## Li8Ge2SO7 [Pm]
SevenNet-0+D3(BJ) (machine-learned potential) results
transverse speed of sound in a polycrystal: 3.484 km/s
elastic Debye temperature: 528.0 K

## trigonal GaInP2 [P3m1, no. 156]
PET-MAD-S 1.6+D3(BJ) (machine-learned potential) results
formation energy: -0.39 eV per atom

## FeB4 [Pnnm], (010) surface, 5.3 Å film
r²SCAN+rVV10 results
remark: doubtful
work function: 5.98 eV

## WMoTe4 [Pm], sheet, 2 layers
PBE+D3(BJ) results
work function: 4.40 eV

## YP [Fm-3m], (001) surface, 14.0 Å film
rev-vdW-DF2 results
density of states within about 0.2 eV of the Fermi level: 0.093 states/eV per atom

## stishovite (silica), (001) surface plane, 8.1 Å thick film
DFT (r2SCAN) results
calculated smallest direct gap: 3.426 eV
expt.: bulk SiO2 (P42/mnm): optical gap 8.75 eV (single crystal, 290 K, optical absorption threshold)

## orthorhombic Al12MoNb2Ta [Pmmm, no. 47], neutral vacant aluminum site (site 6 of 6), 32-atom simulation cell
DFT-PBEsol results
density of states within about 0.4 eV of the Fermi level: 0.290 states/eV per atom

## chalcopyrite ZnGeP2 [I-42d], neutral Zn-on-Ge antisite, 32-atom cell, from the pure elements
PBE+D3(BJ) results
remark: doubtful: it includes the strain energy of another functional's geometry
formation energy: 1.16 eV

## monoclinic Pt2ZrHfSe8 [C2/m, no. 12]
PET-MAD-S 1.6+D3(BJ) (machine-learned potential) results
volume: 23.2 Å³ per atom

## KNO3 [R3m]
DFT (r2SCAN) results
formation energy: -1.07 eV per atom
expt.: KNO3 (rhomb): formation enthalpy -494.5 kJ/mol (298 K)

## (11-20) rhombohedral YKS2 surface [R-3m, no. 166], 6.1 Å thick film
HSE06@PBE results
calculated smallest direct gap: 3.048 eV

## trigonal lanthanum scandate (LaScO3) [P3m1, no. 156]
DFT-PBEsol results
remark: doubtful
volume: 13.6 Å³ per atom
expt.: LaScO3 (Pnma): volume 13.31 Å³/atom (diffraction)

## La4Zr2SiO12 [R-3]
DFT (r2SCAN) results
formation energy: -3.66 eV per atom

## HfGe2SiO8 [Cmmm]
DFT-PBE results
remark: doubtful: it includes the strain energy of another functional's geometry
formation energy: -2.19 eV per atom

## (100) orthorhombic WVN2 surface [Imm2, no. 44], 8.4 Å thick film
PET-OMat-S (machine-learned potential) results
surface energy: 2.61 J/m²

## orthorhombic ZrHf3N4 [Imm2, no. 44]
r²SCAN+rVV10 results
density of states within about 0.4 eV of the Fermi level: 0.225 states/eV per atom

## (001) cubic Al12Ta surface [Im-3, no. 204], 3.8 Å thick film
DFT (r2SCAN) results
density of states within about 0.2 eV of the Fermi level: 0.656 states/eV per atom

## (11-20) trigonal SnHgNP surface [P3m1, no. 156], 7.9 Å thick film
HSEsol results
electron affinity: 4.48 eV

## cubic SnSi3Ge4 [P-43m, no. 215], aluminum dopant on a tin site, substitution level 1/4
PET-OMat-S (machine-learned potential) results
substitution energy: -0.12 eV

## trigonal PbGe [P3m1, no. 156], antimony dopant on a lead site (site 1 of 3), substitution level 1/12
optB88-vdW results
remark: doubtful: it includes the strain energy of another functional's geometry
substitution energy: 0.54 eV

## hexagonal RuMo [P-6m2, no. 187]
DFT (r2SCAN) results
lattice constant a: 2.753 Å
lattice constant c: 4.427 Å

## monoclinic HfSSe [P2_1/m, no. 11], sheet, 2L
r²SCAN+D3(BJ) results
ionization potential: 6.16 eV

## (110) tetragonal KRbCl2 surface [P4/mmm, no. 123], 9.4 Å thick film
DFT-PBE results
remark: doubtful: it includes the strain energy of another functional's geometry
surface energy: 0.07 J/m²

## (11-20) rhombohedral ZnMgSe2 surface [R3m, no. 160], 8.2 Å thick film
PBE+D3(BJ) results
calculated smallest direct gap: 2.325 eV